{"formula": "NiAu2AgIn2", "sg": "R3m", "xc": "r2SCAN meta-GGA", "volume [Å³/atom]": 20.5}
{"formula": "NiCuAl", "sg": "Imma", "case": "at 3 GPa", "xc": "EAM (force field)", "volume [Å³/atom]": 13.4}
{"formula": "Ti2Ru", "sg": "P-3m1", "xc": "HSE06 hybrid DFT", "volume [Å³/atom]": 15.1}
{"formula": "Zr3Bi2Sb", "sg": "Cmcm", "case": "-3% [010] uniaxial strain", "xc": "GGA-PBEsol", "volume [Å³/atom]": 23.6}
{"formula": "WGe2", "sg": "I4/mmm", "case": "+2.4% (110) biaxial strain", "xc": "HSE06 hybrid DFT", "volume [Å³/atom]": 15.5}
{"formula": "In2F3", "sg": "C2/m", "xc": "GGA-PBEsol", "volume [Å³/atom]": 18.0}
{"formula": "Ir3Al", "sg": "I4/mcm", "case": "at p = 15 GPa", "xc": "LAK", "volume [Å³/atom]": 13.7}
{"formula": "La4InGaN2", "sg": "P-6m2", "xc": "DFT-LDA", "volume [Å³/atom]": 23.1}
{"formula": "RhAs", "sg": "Pnma", "case": "-1.6% uniaxial strain along [001]", "xc": "PET-OMAD-S (machine-learned potential)", "volume [Å³/atom]": 15.3, "measured": "unstrained RhAs (Pnma): volume 15.09 Å³/atom (diffraction)"}
{"formula": "MgAl2SnO6", "sg": "P-3m1", "case": "at 4.5 GPa", "xc": "HSE06+D3", "volume [Å³/atom]": 10.6}
{"formula": "VHf2TaSi4", "sg": "Pmmm", "xc": "PET-OMAD-S (machine-learned potential)", "volume [Å³/atom]": 15.6}
{"formula": "Mo3S4Se2", "sg": "Cm", "case": "at p = 6 GPa", "xc": "r2SCAN+D3(BJ)", "volume [Å³/atom]": 17.1}
{"formula": "MgSn3", "sg": "Pm-3m", "xc": "PET-OMat-S (machine-learned potential)", "volume [Å³/atom]": 26.3}
{"formula": "Y2ZrIr3", "sg": "P4/mmm", "case": "-1% biaxial strain in the (001) plane", "xc": "GGA-PBEsol", "volume [Å³/atom]": 18.5}
{"formula": "Sr2CaMgCl8", "sg": "Cmmm", "xc": "r2SCAN meta-GGA", "volume [Å³/atom]": 29.1}
{"formula": "HfTi2Fe3Co3Ga3", "sg": "Imm2", "xc": "PET-OMat-S (machine-learned potential)", "volume [Å³/atom]": 12.7}